Calculated properties

Compound, Symmetry, System, Theory, Remark, Result, expt.
niobium monocarbide, No. 194, in the unit cell of NbN, MS2, doubtful, mean Fermi speed 4.295 10⁵ m/s, -
GeSb₂STe₃, -, "ultrathin sheet, uniaxially strained in-plane by -3%, normal to a shortest lattice vector", HSE03, doubtful, IP 5.1 eV, -
LiNbO2, P63/mmc, -1% biaxial strain in the (0001) plane, PBE, -, static dielectric constant ε0 15, -
InBPSb, No. 160, -, r²SCAN, -, lowest optical-branch frequency at the BZ center (negative for an imaginary mode) 68.32 cm^-1, -
zinc-blende GaSb, F-43m, -, PBEsol, "doubtful: differences from other cells or methods may come from unequal k-meshes, smearings or other settings", incompressibility 51 GPa, "bulk modulus 56 GPa (polycrystal, 298 K)"
Na3BN2, P21/c, -, rev-vdW-DF2, -, me* 0.45 m0, -
CoMnSr₂O₆, No. 123, strained +5.4% in shear between [100] and [001], PBE, -, magnetic moment 0.5 μB per atom, -
ReMoW₂S₈, No. 156, at 2 gigapascals, PBE, -, N(E) within ~0.4 eV of EF 0.244 states/eV per atom, -
Zr3Ti4N7, C2/m, -0.8% uniaxial strain along [001], PBEsol, -, first-shell N bond distance (max.) 2.273 Å; average transverse strain 0.178 %, -
ordered Sn₀.₅Ge₀.₅Sb₂Te₄, No. 8, +2.4% (001) biaxial strain, PET-OMat-S+D3(BJ) (machine-learned potential), -, ΔE vs. the undeformed cell 9.355 meV/atom; mean in-plane stress (negative in compression) 1.825 GPa, -
Ru₂Ta, No. 227, -, PBEsol, -, density 14.04 g/cm^3; average nearest-neighbour interatomic distance 2.666 Å; unit-cell parameter a 7.129 Å; average distance from the Ru site to its 6 nearest neighbors 2.521 Å, -
Ni₃CoSi₈, No. 65, strained +4.5% in shear between [100] and [001], MACE-MPA-0 (machine-learned potential), -, ΔE vs. the undeformed cell 3.500 meV/atom; shearing stress 1.884 GPa, -
VBrCl, Cm, +1% uniaxial strain along [100], optB88-vdW, -, largest single-site spin moment (m_max) 2.736 Bohr magnetons, -
Zr₂CIn MAX phase, No. 194, -, r²SCAN, -, incompressibility 126 GPa, "bulk modulus 127 GPa (211 MAX phase, hexagonal, powder, high-pressure XRD in DAC)"
HfWN2, P-6m2, -, WC, -, N(E) within ~0.2 eV of EF 0.330 states/eV per atom; mean Fermi speed 2.748 10⁵ m/s, -
Mg2Cu2SiGeO8, Imm2, +3.6% biaxial strain in the (100) plane, PBEsol, doubtful, ΔE vs. the undeformed cell 23.93 meV/atom, -
MnP-type IrSi, Pnma, +4.5% shear strain between [100] and [010], PBE, without LO-TO splitting, highest-frequency Γ mode without LO–TO splitting 421 cm^-1, -
cuprous bromide, -, ultrathin sheet, PBEsol, -, conduction band minimum below the vacuum level 3.7 eV, -
Co5Ni3Si2Ge2, Pmm2, -, PBE, -, unit-cell parameter a 3.947 Å; cell length b 4.987 Å; cell parameter along the c axis 6.868 Å; density 8.256 g/cm^3; average nearest-neighbour interatomic distance 2.333 Å, -
HfNb4C2N3, R3m, at 8 GPa, SevenNet-0 (machine-learned potential), -, average volume per atom 11 Å³ per atom, -
ordered PbSe₀.₅Te₀.₅, No. 99, uniaxial strain ε = -0.5% along [001], LDA, "doubtful: the k-points may have missed a band edge, or a crossing of bands", calculated band gap Eg 0.4 eV, "unstrained PbSe0.5Te0.5 (alloy, Fm-3m): band gap 0.3 eV (300 K, optical gap)"
ordered Hf₀.₂₅Ti₀.₇₅Ge₀.₅Si₁.₅, No. 3, at 6 gigapascals, PBE, -, unit-cell parameter a 4.856 Å; cell length b 8.320 Å; cell parameter along the c axis 4.961 Å; density 6.038 g/cm^3; average nearest-neighbour interatomic distance 2.565 Å; shortest bond length from Si to its first coordination sphere 2.547 Å, -
rock-salt niobium mononitride, -, -, PBE, -, N(E) within ~0.2 eV of EF 0.455 states/eV per atom; mean Fermi speed 8.644 10⁵ m/s, -
Ti₃C₂Ge, No. 194, -, LAK, -, average volume per atom 13 Å³ per atom, -